Boltzmann equation in r2SCAN predicts that caesium iodate (CsIO3) in Pmn2_1, #31 (temperature: 300) has a mean lattice thermal conductivity in r2SCAN at 300 K of 0.93 W/(m K), a lattice thermal conductivity in its worst direction at 300 K by the Boltzmann equation in r2SCAN of 0.84 W/(m K), a ratio of the best direction's lattice thermal conductivity to the worst's at 300 K by the Boltzmann equation in r2SCAN of 1.18, a mean width of the phonons, as a share of their frequency, at 300 K by the Boltzmann equation in r2SCAN of 5.70 % and a share of the lattice thermal conductivity that is tunnelling between modes at 300 K by the Boltzmann equation in r2SCAN of 15.00 %.

Boltzmann equation in r2SCAN gives RbNb3O8 in P2_1/m, #11 (temperature: 300) (remark: relaxed again to a volume 8% smaller than its try's) a mean lattice thermal conductivity in r2SCAN at 300 K of 1.24 W/(m K), a lattice thermal conductivity in its worst direction at 300 K by the Boltzmann equation in r2SCAN of 0.58 W/(m K), a ratio of the best direction's lattice thermal conductivity to the worst's at 300 K by the Boltzmann equation in r2SCAN of 3.10, a mean width of the phonons, as a share of their frequency, at 300 K by the Boltzmann equation in r2SCAN of 3.56 % and a share of the lattice thermal conductivity that is tunnelling between modes at 300 K by the Boltzmann equation in r2SCAN of 25.22 %.

Boltzmann equation in r2SCAN predicts that Y2WMoB8 in Pmc2_1, #26 (temperature: 300) has a mean lattice thermal conductivity in r2SCAN at 300 K of 38.6 W/(m K), a lattice thermal conductivity in its worst direction at 300 K by the Boltzmann equation in r2SCAN of 34.23 W/(m K), a ratio of the best direction's lattice thermal conductivity to the worst's at 300 K by the Boltzmann equation in r2SCAN of 1.33, a mean width of the phonons, as a share of their frequency, at 300 K by the Boltzmann equation in r2SCAN of 0.37 % and a share of the lattice thermal conductivity that is tunnelling between modes at 300 K by the Boltzmann equation in r2SCAN of 0.61 %.

Boltzmann equation in r2SCAN predicts that Zn3Si2O7 in P2_1, #4 (temperature: 300) has a mean lattice thermal conductivity in r2SCAN at 300 K of 7.9 W/(m K), a lattice thermal conductivity in its worst direction at 300 K by the Boltzmann equation in r2SCAN of 5.65 W/(m K), a ratio of the best direction's lattice thermal conductivity to the worst's at 300 K by the Boltzmann equation in r2SCAN of 1.67, a mean width of the phonons, as a share of their frequency, at 300 K by the Boltzmann equation in r2SCAN of 1.40 % and a share of the lattice thermal conductivity that is tunnelling between modes at 300 K by the Boltzmann equation in r2SCAN of 4.00 %.

Boltzmann equation in r2SCAN predicts that PtSnS in R3, #146 (temperature: 300) has a mean lattice thermal conductivity in r2SCAN at 300 K of 5.98 W/(m K), a lattice thermal conductivity in its worst direction at 300 K by the Boltzmann equation in r2SCAN of 5.31 W/(m K), a ratio of the best direction's lattice thermal conductivity to the worst's at 300 K by the Boltzmann equation in r2SCAN of 1.38, a mean width of the phonons, as a share of their frequency, in r2SCAN at 300 K of 0.4 % and a share of the lattice thermal conductivity that is tunnelling between modes at 300 K by the Boltzmann equation in r2SCAN of 3.14 %.

Boltzmann equation in r2SCAN gives Y4O4S3 in Amm2 (temperature: 300) a mean lattice thermal conductivity in r2SCAN at 300 K of 7 W/(m K), a lattice thermal conductivity in its worst direction at 300 K by the Boltzmann equation in r2SCAN of 3.83 W/(m K), a ratio of the best direction's lattice thermal conductivity to the worst's at 300 K by the Boltzmann equation in r2SCAN of 2.50, a mean width of the phonons, as a share of their frequency, at 300 K by the Boltzmann equation in r2SCAN of 1.43 % and a share of the lattice thermal conductivity that is tunnelling between modes at 300 K by the Boltzmann equation in r2SCAN of 3.75 %.

Boltzmann equation in r2SCAN predicts that BaSnGe in Pnma, #62 (temperature: 300) has a mean lattice thermal conductivity in r2SCAN at 300 K of 0.75 W/(m K), a lattice thermal conductivity in its worst direction at 300 K by the Boltzmann equation in r2SCAN of 0.62 W/(m K), a ratio of the best direction's lattice thermal conductivity to the worst's at 300 K by the Boltzmann equation in r2SCAN of 1.57, a mean width of the phonons, as a share of their frequency, at 300 K by the Boltzmann equation in r2SCAN of 2.64 % and a share of the lattice thermal conductivity that is tunnelling between modes at 300 K by the Boltzmann equation in r2SCAN of 13.61 %.

Boltzmann equation in r2SCAN gives ternary skutterudite Co2Sn3Se3 (temperature: 300) a mean lattice thermal conductivity in r2SCAN at 300 K of 5.56 W/(m K), a lattice thermal conductivity in its worst direction at 300 K by the Boltzmann equation in r2SCAN of 5.29 W/(m K), a ratio of the best direction's lattice thermal conductivity to the worst's at 300 K by the Boltzmann equation in r2SCAN of 1.15, a mean width of the phonons, as a share of their frequency, in r2SCAN at 300 K of 0.6 % and a share of the lattice thermal conductivity that is tunnelling between modes at 300 K by the Boltzmann equation in r2SCAN of 3.95 %.

Boltzmann equation in r2SCAN gives Sc3RhO6 in R-3 (temperature: 300) a mean lattice thermal conductivity in r2SCAN at 300 K of 16.3 W/(m K), a lattice thermal conductivity in its worst direction at 300 K by the Boltzmann equation in r2SCAN of 15.63 W/(m K), a ratio of the best direction's lattice thermal conductivity to the worst's at 300 K by the Boltzmann equation in r2SCAN of 1.07, a mean width of the phonons, as a share of their frequency, at 300 K by the Boltzmann equation in r2SCAN of 0.99 % and a share of the lattice thermal conductivity that is tunnelling between modes at 300 K by the Boltzmann equation in r2SCAN of 3.52 %.

Boltzmann equation in r2SCAN predicts that MgBe2P2 in P-3m1, #164 (temperature: 300) has a mean lattice thermal conductivity in r2SCAN at 300 K of 13.6 W/(m K), a lattice thermal conductivity in its worst direction at 300 K by the Boltzmann equation in r2SCAN of 11.04 W/(m K), a ratio of the best direction's lattice thermal conductivity to the worst's at 300 K by the Boltzmann equation in r2SCAN of 1.35, a mean width of the phonons, as a share of their frequency, at 300 K by the Boltzmann equation in r2SCAN of 1.07 % and a share of the lattice thermal conductivity that is tunnelling between modes at 300 K by the Boltzmann equation in r2SCAN of 1.32 %.

Boltzmann equation in r2SCAN gives Al2SbAs in I-42d (temperature: 300) a mean lattice thermal conductivity in r2SCAN at 300 K of 43.7 W/(m K), a lattice thermal conductivity in its worst direction at 300 K by the Boltzmann equation in r2SCAN of 40.73 W/(m K), a ratio of the best direction's lattice thermal conductivity to the worst's at 300 K by the Boltzmann equation in r2SCAN of 1.11, a mean width of the phonons, as a share of their frequency, at 300 K by the Boltzmann equation in r2SCAN of 0.20 % and a share of the lattice thermal conductivity that is tunnelling between modes at 300 K by the Boltzmann equation in r2SCAN of 1.00 %.

Boltzmann equation in r2SCAN predicts that TcAlGe in P4/nmm, #129 (temperature: 300) has a mean lattice thermal conductivity in r2SCAN at 300 K of 20.0 W/(m K), a lattice thermal conductivity in its worst direction at 300 K by the Boltzmann equation in r2SCAN of 12.57 W/(m K), a ratio of the best direction's lattice thermal conductivity to the worst's at 300 K by the Boltzmann equation in r2SCAN of 1.89, a mean width of the phonons, as a share of their frequency, at 300 K by the Boltzmann equation in r2SCAN of 0.59 % and a share of the lattice thermal conductivity that is tunnelling between modes at 300 K by the Boltzmann equation in r2SCAN of 1.12 %.

Boltzmann equation in r2SCAN predicts that TlGaSi7Te12 in P1, #1 (temperature: 300) has a mean lattice thermal conductivity in r2SCAN at 300 K of 0.35 W/(m K), a lattice thermal conductivity in its worst direction at 300 K by the Boltzmann equation in r2SCAN of 0.31 W/(m K), a ratio of the best direction's lattice thermal conductivity to the worst's at 300 K by the Boltzmann equation in r2SCAN of 1.28, a mean width of the phonons, as a share of their frequency, at 300 K by the Boltzmann equation in r2SCAN of 2.24 % and a share of the lattice thermal conductivity that is tunnelling between modes at 300 K by the Boltzmann equation in r2SCAN of 18.57 %.

Boltzmann equation in r2SCAN predicts that Zn2PN3 in Cmc2_1, #36 (temperature: 300) has a mean lattice thermal conductivity in r2SCAN at 300 K of 30.1 W/(m K), a lattice thermal conductivity in its worst direction at 300 K by the Boltzmann equation in r2SCAN of 27.67 W/(m K), a ratio of the best direction's lattice thermal conductivity to the worst's at 300 K by the Boltzmann equation in r2SCAN of 1.23, a mean width of the phonons, as a share of their frequency, at 300 K by the Boltzmann equation in r2SCAN of 1.04 % and a share of the lattice thermal conductivity that is tunnelling between modes at 300 K by the Boltzmann equation in r2SCAN of 0.65 %.

Boltzmann equation in r2SCAN predicts that rock-salt calcium monoselenide in Fm-3m, #225 (temperature: 300) has a mean lattice thermal conductivity in r2SCAN at 300 K of 16.3 W/(m K), a lattice thermal conductivity in its worst direction at 300 K by the Boltzmann equation in r2SCAN of 16.30 W/(m K), a ratio of the best direction's lattice thermal conductivity to the worst's at 300 K by the Boltzmann equation in r2SCAN of 1.00, a mean width of the phonons, as a share of their frequency, at 300 K by the Boltzmann equation in r2SCAN of 0.84 % and a share of the lattice thermal conductivity that is tunnelling between modes at 300 K by the Boltzmann equation in r2SCAN of 0.40 %.

Boltzmann equation in r2SCAN gives Ga3Rh5O12 in R3, #146 (temperature: 300) a mean lattice thermal conductivity in r2SCAN at 300 K of 19.6 W/(m K), a lattice thermal conductivity in its worst direction at 300 K by the Boltzmann equation in r2SCAN of 18.11 W/(m K), a ratio of the best direction's lattice thermal conductivity to the worst's at 300 K by the Boltzmann equation in r2SCAN of 1.12, a mean width of the phonons, as a share of their frequency, at 300 K by the Boltzmann equation in r2SCAN of 0.98 % and a share of the lattice thermal conductivity that is tunnelling between modes at 300 K by the Boltzmann equation in r2SCAN of 1.93 %.

Boltzmann equation in r2SCAN predicts that MgMnTeO6 in P4_2nm, #102 (temperature: 300) (remark: without scattering by spins) has a mean lattice thermal conductivity in r2SCAN at 300 K of 25.9 W/(m K), a lattice thermal conductivity in its worst direction at 300 K by the Boltzmann equation in r2SCAN of 23.71 W/(m K) and a ratio of the best direction's lattice thermal conductivity to the worst's at 300 K by the Boltzmann equation in r2SCAN of 1.28.

Boltzmann equation in r2SCAN predicts that MgBe2O3 in Cmc21 (temperature: 300) has a mean lattice thermal conductivity in r2SCAN at 300 K of 33.3 W/(m K), a lattice thermal conductivity in its worst direction at 300 K by the Boltzmann equation in r2SCAN of 27.75 W/(m K), a ratio of the best direction's lattice thermal conductivity to the worst's at 300 K by the Boltzmann equation in r2SCAN of 1.42, a mean width of the phonons, as a share of their frequency, at 300 K by the Boltzmann equation in r2SCAN of 0.73 % and a share of the lattice thermal conductivity that is tunnelling between modes at 300 K by the Boltzmann equation in r2SCAN of 1.37 %.

Boltzmann equation in r2SCAN predicts that CsBaVO4 in P2_12_12_1, #19 (temperature: 300) has a mean lattice thermal conductivity in r2SCAN at 300 K of 0.85 W/(m K), a lattice thermal conductivity in its worst direction at 300 K by the Boltzmann equation in r2SCAN of 0.74 W/(m K), a ratio of the best direction's lattice thermal conductivity to the worst's at 300 K by the Boltzmann equation in r2SCAN of 1.35, a mean width of the phonons, as a share of their frequency, at 300 K by the Boltzmann equation in r2SCAN of 4.61 % and a share of the lattice thermal conductivity that is tunnelling between modes at 300 K by the Boltzmann equation in r2SCAN of 29.01 %.

Boltzmann equation in r2SCAN gives GdRu2Sb in Fm-3m, #225 (temperature: 300) (remark: without scattering by electrons or spins) a mean lattice thermal conductivity in r2SCAN at 300 K of 8.8 W/(m K), a lattice thermal conductivity in its worst direction at 300 K by the Boltzmann equation in r2SCAN of 8.83 W/(m K) and a ratio of the best direction's lattice thermal conductivity to the worst's at 300 K by the Boltzmann equation in r2SCAN of 1.00.

Boltzmann equation in r2SCAN gives yttrium oxide fluoride (YOF) in P2/c, #13 (temperature: 300) a mean lattice thermal conductivity in r2SCAN at 300 K of 2.42 W/(m K), a mean width of the phonons, as a share of their frequency, in r2SCAN at 300 K of 3.5 % and a share of the lattice thermal conductivity that is tunnelling between modes at 300 K by the Boltzmann equation in r2SCAN of 35.72 %.

Boltzmann equation in r2SCAN predicts that TiNiSi in F-43m, #216 (temperature: 300) has a mean lattice thermal conductivity in r2SCAN at 300 K of 38.0 W/(m K), a lattice thermal conductivity in its worst direction at 300 K by the Boltzmann equation in r2SCAN of 38.04 W/(m K), a ratio of the best direction's lattice thermal conductivity to the worst's at 300 K by the Boltzmann equation in r2SCAN of 1.00, a mean width of the phonons, as a share of their frequency, at 300 K by the Boltzmann equation in r2SCAN of 0.33 % and a share of the lattice thermal conductivity that is tunnelling between modes at 300 K by the Boltzmann equation in r2SCAN of 0.31 %.

Boltzmann equation in r2SCAN predicts that K7GeO4(PO4) in P2_1, #4 (temperature: 300) has a mean lattice thermal conductivity in r2SCAN at 300 K of 0.75 W/(m K), a lattice thermal conductivity in its worst direction at 300 K by the Boltzmann equation in r2SCAN of 0.71 W/(m K), a ratio of the best direction's lattice thermal conductivity to the worst's at 300 K by the Boltzmann equation in r2SCAN of 1.13, a mean width of the phonons, as a share of their frequency, at 300 K by the Boltzmann equation in r2SCAN of 6.45 % and a share of the lattice thermal conductivity that is tunnelling between modes at 300 K by the Boltzmann equation in r2SCAN of 54.03 %.

Boltzmann equation in r2SCAN predicts that SmYbHf2Si8C3N11 in P1 (temperature: 300) has a mean lattice thermal conductivity in r2SCAN at 300 K of 2.16 W/(m K), a lattice thermal conductivity in its worst direction at 300 K by the Boltzmann equation in r2SCAN of 1.86 W/(m K), a ratio of the best direction's lattice thermal conductivity to the worst's at 300 K by the Boltzmann equation in r2SCAN of 1.30, a mean width of the phonons, as a share of their frequency, in r2SCAN at 300 K of 2.6 % and a share of the lattice thermal conductivity that is tunnelling between modes at 300 K by the Boltzmann equation in r2SCAN of 20.64 %.

Boltzmann equation in r2SCAN predicts that SiSeS in I41/a (temperature: 300) has a mean lattice thermal conductivity in r2SCAN at 300 K of 0.93 W/(m K), a lattice thermal conductivity in its worst direction at 300 K by the Boltzmann equation in r2SCAN of 0.42 W/(m K), a ratio of the best direction's lattice thermal conductivity to the worst's at 300 K by the Boltzmann equation in r2SCAN of 2.82, a mean width of the phonons, as a share of their frequency, at 300 K by the Boltzmann equation in r2SCAN of 1.90 % and a share of the lattice thermal conductivity that is tunnelling between modes at 300 K by the Boltzmann equation in r2SCAN of 15.00 %.

Boltzmann equation in r2SCAN predicts that AlNbO4 in I41md (temperature: 300) has a mean lattice thermal conductivity in r2SCAN at 300 K of 6.4 W/(m K), a lattice thermal conductivity in its worst direction at 300 K by the Boltzmann equation in r2SCAN of 5.28 W/(m K), a ratio of the best direction's lattice thermal conductivity to the worst's at 300 K by the Boltzmann equation in r2SCAN of 1.31, a mean width of the phonons, as a share of their frequency, at 300 K by the Boltzmann equation in r2SCAN of 3.53 % and a share of the lattice thermal conductivity that is tunnelling between modes at 300 K by the Boltzmann equation in r2SCAN of 10.48 %. Experimentally, AlNbO4 (C2/m) has a thermal conductivity of 2 W/(m K) (polycrystal, 90.6% dense, 298 K, laser flash with DSC heat capacity).

Boltzmann equation in r2SCAN gives BeGe2Si3As2 in P-4m2, #115 (temperature: 300) a mean lattice thermal conductivity in r2SCAN at 300 K of 90.7 W/(m K), a lattice thermal conductivity in its worst direction at 300 K by the Boltzmann equation in r2SCAN of 70.45 W/(m K), a ratio of the best direction's lattice thermal conductivity to the worst's at 300 K by the Boltzmann equation in r2SCAN of 1.43, a mean width of the phonons, as a share of their frequency, at 300 K by the Boltzmann equation in r2SCAN of 0.26 % and a share of the lattice thermal conductivity that is tunnelling between modes at 300 K by the Boltzmann equation in r2SCAN of 0.07 %.

Boltzmann equation in r2SCAN gives Be4TeSe3 in P-43m, #215 (temperature: 300) a mean lattice thermal conductivity in r2SCAN at 300 K of 46.9 W/(m K), a lattice thermal conductivity in its worst direction at 300 K by the Boltzmann equation in r2SCAN of 46.94 W/(m K), a ratio of the best direction's lattice thermal conductivity to the worst's at 300 K by the Boltzmann equation in r2SCAN of 1.00, a mean width of the phonons, as a share of their frequency, at 300 K by the Boltzmann equation in r2SCAN of 0.28 % and a share of the lattice thermal conductivity that is tunnelling between modes at 300 K by the Boltzmann equation in r2SCAN of 0.45 %.

Boltzmann equation in r2SCAN predicts that Pt3GeO8 in P2/m, #10 (temperature: 300) has a mean lattice thermal conductivity in r2SCAN at 300 K of 43.2 W/(m K), a lattice thermal conductivity in its worst direction at 300 K by the Boltzmann equation in r2SCAN of 33.36 W/(m K), a ratio of the best direction's lattice thermal conductivity to the worst's at 300 K by the Boltzmann equation in r2SCAN of 1.69, a mean width of the phonons, as a share of their frequency, at 300 K by the Boltzmann equation in r2SCAN of 0.60 % and a share of the lattice thermal conductivity that is tunnelling between modes at 300 K by the Boltzmann equation in r2SCAN of 0.54 %.

Boltzmann equation in r2SCAN predicts that BaSm2PtO5 in P4/mbm, #127 (temperature: 300) has a mean lattice thermal conductivity in r2SCAN at 300 K of 3.16 W/(m K), a lattice thermal conductivity in its worst direction at 300 K by the Boltzmann equation in r2SCAN of 2.90 W/(m K), a ratio of the best direction's lattice thermal conductivity to the worst's at 300 K by the Boltzmann equation in r2SCAN of 1.27, a mean width of the phonons, as a share of their frequency, in r2SCAN at 300 K of 2.9 % and a share of the lattice thermal conductivity that is tunnelling between modes at 300 K by the Boltzmann equation in r2SCAN of 14.00 %.

Boltzmann equation in r2SCAN predicts that MgZn2O3 in P3m1 (temperature: 300) has a mean lattice thermal conductivity in r2SCAN at 300 K of 30.8 W/(m K), a lattice thermal conductivity in its worst direction at 300 K by the Boltzmann equation in r2SCAN of 17.65 W/(m K), a ratio of the best direction's lattice thermal conductivity to the worst's at 300 K by the Boltzmann equation in r2SCAN of 2.12, a mean width of the phonons, as a share of their frequency, at 300 K by the Boltzmann equation in r2SCAN of 0.75 % and a share of the lattice thermal conductivity that is tunnelling between modes at 300 K by the Boltzmann equation in r2SCAN of 0.89 %.

Boltzmann equation in r2SCAN predicts that BiGaO3 in R3c, #161 (temperature: 300) has a mean lattice thermal conductivity in r2SCAN at 300 K of 4.23 W/(m K), a lattice thermal conductivity in its worst direction at 300 K by the Boltzmann equation in r2SCAN of 4.03 W/(m K), a ratio of the best direction's lattice thermal conductivity to the worst's at 300 K by the Boltzmann equation in r2SCAN of 1.15, a mean width of the phonons, as a share of their frequency, at 300 K by the Boltzmann equation in r2SCAN of 4.51 % and a share of the lattice thermal conductivity that is tunnelling between modes at 300 K by the Boltzmann equation in r2SCAN of 13.54 %.